Simulation summary

LiAlSn2O6 in R3 by SevenNet-l3i5 (machine-learned potential) => volume per atom 11.0 Å3/atom
Ta7W in Cmmm by r2SCAN+rVV10 => volume per atom 17.6 Å3/atom
PtRh in P-6m2 by HSE => volume per atom 14.5 Å3/atom
MgO2Zn in I4_1/amd, at a pressure of 2.5 GPa by GGA-PBEsol => volume per atom 9.4 Å3/atom
MgTlCl3 in Pm-3m by SevenNet-0 (machine-learned potential) => volume per atom 25.6 Å3/atom
BiF6KRb2 in R3 by vdW-DF-cx => volume per atom 21.0 Å3/atom; vs experiment: BiF6KRb2 (Fm-3m): volume 20.56 Å³/atom (diffraction)
Ba2IPt in P2_1/m by PET-MAD-S 1.6 (machine-learned potential) => volume per atom 36.7 Å3/atom
AsCl2IZn3 in Pm by MACE-MPA-0+D3(BJ) (machine-learned potential) => volume per atom 26.9 Å3/atom
pirquitasite (Ag2S4SnZn) in I-4 by PBEsol+D3(BJ) => volume per atom 22.0 Å3/atom
Al3Ru in C2/c by r2SCAN+SOC => volume per atom 14.8 Å3/atom
AgYZn2 in Fm-3m by r2SCAN+SOC => volume per atom 18.3 Å3/atom
GeI6Na2Sr in R3 by PBEsol+D3 => volume per atom 36.8 Å3/atom